With BLYP, we obtain for Hf₃BC₃ (P4/mmm, No. 123) a ΔEf of -0.9 eV atom⁻¹.

With HISS, we obtain for Zr2BiSb (R3m) (-2.25% uniaxial strain along [0001]) an average volume per atom of 25 Å³/atom.

Calculations on Co₂GaBiO₆ (R3, No. 146) with HSE06 (remark: not the ground state) yield a total magnetic moment per atom of 0.4 μB/atom.

Calculations on TaTi₃Au₂ (Amm2, No. 38) with PBEsol yield a mean density of states in a window of roughly ±0.2 eV centred on EF of 0.941 states/eV per atom, a shear modulus (VRH average) of 44.97 GPa, a VRH Young's modulus of 123.4 GPa, a Poisson's ratio (Voigt–Reuss–Hill average) of 0.372, a longitudinal sound velocity vl (polycrystalline) of 4.301 km s⁻¹ and an isotropic aggregate VS of 1.940 km s⁻¹.

Calculations on V₂Al (Fmmm, No. 69) with HSE06 (remark: doubtful: it includes the strain energy of another functional's geometry) yield a ΔEf of -0.2 eV atom⁻¹.

With PBEsol, we obtain for Cu₂HgGeSe₂Te₂ (Fmm2, No. 42) (+1.6% biaxial strain in the (010) plane) a lowest optical phonon frequency at Γ (imaginary shown as negative) of 30.18 cm^-1.

Calculations on Ga3Al2BAs6 (P3m1) with M11-L yield an average electron effective mass of 0.09 m₀.

Calculations on V4Mo (R-3m) with PET-OMAD-S (machine-learned potential) (remark: without LO-TO splitting) yield a maximum zone-center phonon frequency (no LO-TO splitting) of 255 cm^-1.

With PET-OMat-S (machine-learned potential), we obtain for La₄IrZn₃ (P4/mmm, No. 123) a c44 of 17.44 GPa, a Poisson's ratio (Voigt–Reuss–Hill average) of 0.351, a longitudinal sound velocity vl (polycrystalline) of 3.232 km s⁻¹, an isotropic aggregate VS of 1.549 km s⁻¹ and an elastic-constant Debye temperature TD of 175.7 K.

With PBEsol, we obtain for Ta₄ZnGeC₂ (P6̄m2, No. 187) a K0 of 205 GPa.

Experimentally, SiO2 (P42/mnm) has an optical gap of 8.75 eV (single crystal, 290 K, optical absorption threshold). Calculations on α-quartz SiO2 (P3221) with M06-SX yield a calculated lowest direct bandgap of 8.576 eV.

With r²SCAN, we obtain for SrSb2Sc2O7 (R32) a low-frequency dielectric constant of 8.

With PET-MAD-S 1.6 (machine-learned potential), we obtain for TaNbWSi₆ (P2, No. 3) (remark: without LO-TO splitting) a maximum zone-center phonon frequency (no LO-TO splitting) of 414 cm^-1.

With HISS, we obtain for CuGePS (R3m, No. 160) (+3.38% shear strain between [1-100] and [11-20]) (remark: doubtful) a calculated bandgap energy of 0.7 eV.

With PET-MAD-S 1.6 (machine-learned potential), we obtain for ScTi2N3 (P-3m1) a ΔEf of -2.1 eV atom⁻¹.

With HSE06, we obtain for Mg2SeTe (P3m1) a calculated lowest direct bandgap of 2.626 eV.

Calculations on MgCdZnS₃ (Cm, No. 8) with r²SCAN yield an a-axis lattice constant of 13.23 Å, a cell length b of 3.973 Å, a c lattice constant of 5.657 Å, a volumetric mass density of 3.683 g/cm³, an average nearest-neighbour interatomic distance of 2.391 Å and a mean S–neighbor distance (4 nearest neighbors) of 2.444 Å.

Calculations on Zr₆CdAg (Pm3̄, No. 200) with LDA yield an average volume per atom of 20 Å³/atom.

Calculations on Zr₂TiVN₄ (P3m1, No. 156) with PBEsol yield an average volume per atom of 10 Å³/atom.

With HSE06, we obtain for KBe₄Sb₃ (P4/mmm, No. 123) a calculated bandgap energy of 0.3 eV.

Calculations on HfTa5N6 (P-6m2) with r²SCAN+SOC yield a calculated bandgap energy of 0.0 eV.

Calculations on Cu3Au-type PtNi₃ (+2% biaxial strain in the (110) plane) with r²SCAN yield a lowest optical phonon frequency at Γ (imaginary shown as negative) of 142.4 cm^-1.

Calculations on wurtzite InN (+3% shear strain between [1-100] and [0001]) with r²SCAN yield a lowest optical phonon frequency at Γ (imaginary shown as negative) of 86.93 cm^-1.

Calculations on Ru₄NiPd₃P₄ (P4̄3m, No. 215) with LDA (remark: doubtful) yield a mean density of states in a window of roughly ±0.4 eV centred on EF of 0.525 states/eV per atom.